First-principles data

Experiment gives CaRuO3 (Pnma) a band gap of 0 eV (a metal, no gap). CaRuO$_{3}$ (Pnma) was studied in GGA-PBEsol, where its calculated VBM–CBM gap equals 0.0 eV.

HfSnS$_{4}$ (Imma) was studied in GGA-PBEsol, where its calculated VBM–CBM gap equals 0.3 eV.

a (10$\bar{1}$0)-oriented In$_{6}$SbAs$_{2}$P$_{3}$ surface (P31m) (t$_{film}$ = 6.5 Å) was studied in r²SCAN, where its calculated VBM–CBM gap equals 1.2 eV.

NaSi$_{2}$N$_{3}$ (Cmc2$_{1}$) was studied in r²SCAN+D3(BJ), where its calculated VBM–CBM gap equals 5.1 eV.

Within GGA-PBEsol, ZrGe$_{2}$Si$_{3}$N$_{8}$ (Pm) is found to have a calculated VBM–CBM gap of 2.4 eV.

a (11$\bar{2}$0)-oriented In$_{3}$PAsSb surface (P3m1) (t$_{film}$ = 8.9 Å) was studied in HSEsol, where its calculated VBM–CBM gap equals 1.4 eV.

Within GGA-PBEsol, FeCoP (P$\bar{6}$2m) is found to have a calculated VBM–CBM gap of 0.0 eV.

When GaN (F-43m) is measured, the band gap is 3.3 eV (zincblende, 0 K). zinc-blende GaN (F-43m) was studied in GGA-PBEsol, where its calculated VBM–CBM gap equals 1.7 eV.

Ba2TiMnO6 (P4/mmm) was studied in GGA-PBEsol (remark: not the ground state), where its calculated VBM–CBM gap equals 0.0 eV.

Experimentally, bulk HfO2 (monoclinic, P21/c) has a band gap of 5.7 eV. a (110)-oriented anatase HfO$_{2}$ surface (t$_{film}$ = 7.1 Å) was studied in r²SCAN+rVV10, where its calculated VBM–CBM gap equals 3.8 eV.

Experiment gives ScPb2NbO6 (alloy, Pm-3m) a band gap of 3.2 eV (optical absorption edge). ScPb$_{2}$NbO$_{6}$ (Pmm2) was studied in GGA-PBE, where its calculated VBM–CBM gap equals 2.4 eV.

BeZn3S3Se (Cm) was studied in HSE06, where its calculated VBM–CBM gap equals 3.2 eV.

Within HSE06, a (11$\bar{2}$0)-oriented B$_{2}$NP surface (R3m) (t$_{film}$ = 5.8 Å) is found to have a calculated VBM–CBM gap of 2.0 eV.

HfWCo (Fmmm) was studied in BLYP, where its calculated VBM–CBM gap equals 0.0 eV.

When Ga2PAs (alloy, F-43m) is measured, the band gap is 2.0 eV (300 K). Within PBEsol+D3, Ga$_{2}$PAs (Cm) is found to have a calculated VBM–CBM gap of 1.0 eV.

The (100) surface of CoCuSi2 (Pmn21) (12.0 Å film) was studied in PW91, where its calculated VBM–CBM gap equals 0.0 eV.

a (010)-oriented AuAlAsBr surface (Cc) (t$_{film}$ = 22.8 Å) was studied in HSE06@PBE, where its calculated VBM–CBM gap equals 2.3 eV.

In the lab, SrCd2P2 (P-3m1) shows a band gap of 1.29 eV (a direct gap, at 298 K, by photoluminescence, on a powder). Within PW91, the (0001) surface of SrCd2P2 (P-3m1) (22.0 Å film) is found to have a calculated VBM–CBM gap of 0.8 eV.

a (010)-oriented double perovskite LiLa$_{2}$TaO$_{6}$ surface (t$_{film}$ = 5.8 Å) was studied in HSE06@PBE, where its calculated VBM–CBM gap equals 4.8 eV.

Within AM05, KLaZrTiO$_{6}$ (I$\bar{4}$) is found to have a calculated VBM–CBM gap of 2.6 eV.

Experimentally, LaAlO3 (R-3c) has a band gap of 5.6 eV (single crystal, optical measurement). rhombohedral perovskite LaAlO$_{3}$ was studied in GGA-PBEsol, where its calculated VBM–CBM gap equals 4.0 eV.

Within HSE03, a (100)-oriented MgZnHgTe$_{3}$ surface (Imm2) (t$_{film}$ = 11.2 Å) is found to have a calculated VBM–CBM gap of 1.8 eV.

Within WC, NaCu$_{4}$S$_{3}$O (P3m1) is found to have a calculated VBM–CBM gap of 0.0 eV.

Within GGA-PBE, a (111)-oriented L12 MnPt$_{3}$ surface (Pm$\bar{3}$m) (t$_{film}$ = 6.7 Å) is found to have a calculated VBM–CBM gap of 0.0 eV.